- ScTa3Ag4 (I4mm): GGA-PBEsol lowest ω_opt(Γ) (< 0 if imaginary) 65.54 1/cm
- RbAsF4 (C2): GGA-PBEsol mean high-frequency relative permittivity 2.205, static refractive index n(0) averaged over directions 1.485
- Pt3Pd (I4/mmm), +3% biaxial strain in the (001) plane: AM05 volume per atom 15.0 Å^3/atom
- In6Bi3Pt (Cm): PET-OMat-S (machine-learned potential) (remark: doubtful: it relaxed to a cell whose proportions differ from the given one's by over 8%) incompressibility 31 GPa
- ZrSnPt3Se10 (P3m1): HSE06+D3(BJ) enthalpy of formation -0.68 eV/atom
- fluorite-type PtSn2 (Fm-3m), +1% biaxial strain in the (111) plane: r²SCAN (remark: without LO-TO splitting) highest optical phonon frequency at Γ 143 1/cm
- Cu2ZnI4 (P-42m): r²SCAN+SOC calculated bandgap 1.67 eV [experimental value: Cu2ZnI4 (I-42m): band gap 3.1 eV (film, optical absorption)]
- Cs3TeO4Cl (P-43m): HSE06+BSE ground-state direct-exciton binding energy 2.801 eV, lowest bright exciton energy 3.297 eV
- BaSrZn4In2Ga2 (Amm2): PET-OMat-S (machine-learned potential) enthalpy of formation -0.31 eV/atom
- InB3P4 (Cm): DFT-LDA calculated bandgap 0.00 eV
- ordered Mg0.75Zn0.25O (C2/m): PBEsol on HSE06 bands + SOC isotropically averaged electron mobility μe at 300 K 234.2 cm2/V·s
- SrCa2Cd3O6 (C2/m): GGA-PBEsol enthalpy of formation -2.03 eV/atom
- CuGaSeTe (I212121), +1.6% biaxial strain in the (100) plane: r²SCAN volume per atom 24.9 Å^3/atom
- ordered PtS1.5Te0.5 (P3m1): HSE06+D3(BJ) (remark: doubtful: it relaxed to a cell whose proportions differ from the given one's by over 8%; without LO-TO splitting) highest optical phonon frequency at Γ 350 1/cm
- LiRhS2 (P-3m1), +1.5% shear strain between [0001] and [1-100]: HSE calculated bandgap 1.89 eV
- KTlI2 (R3m): GGA-PBEsol orientationally averaged effective hole mass (harmonic average) 1.200 m_0, modulus of rigidity (Hill average) 5.74 GPa, Young's modulus (Voigt–Reuss–Hill average) 15.23 GPa, C11 18.62 GPa, C12 10.48 GPa
- Rb3TaSeTe3 (R3m): GGA-PBEsol (remark: without LO-TO splitting) highest optical phonon frequency at Γ 280 1/cm
- In2AlN3 (I-4m2), +1.5% biaxial strain in the (001) plane: r²SCAN calculated bandgap 0.87 eV
- NbMo5Ir2 (P-4m2): GGA-PBEsol lowest ω_opt(Γ) (< 0 if imaginary) 82.28 1/cm
- In4PAsSb2 (R3m): MACE-MPA-0+D3(BJ) (machine-learned potential) volume per atom 30.8 Å^3/atom
- Ga3BP4 (R3m): r²SCAN enthalpy of formation -0.33 eV/atom
- In4SeS3 (Cm), +1% biaxial strain in the (100) plane, other dimensions held: r²SCAN+D3(BJ) strain energy 1.709 meV/atom, mean biaxial stress (tension positive) 0.982 GPa
- Sr3CaS3O (Amm2): r²SCAN volumetric mass density 3.490 g/cm^3, mean NN distance 2.634 angstrom, a-axis length 4.174 angstrom, lattice parameter b 11.27 angstrom, lattice parameter c 8.401 angstrom, mean nearest-neighbour (NN) distance of oxygen for a coordination number of 6 2.868 angstrom
- MgPt2Al (I4/mmm): optB88-vdW volume per atom 15.1 Å^3/atom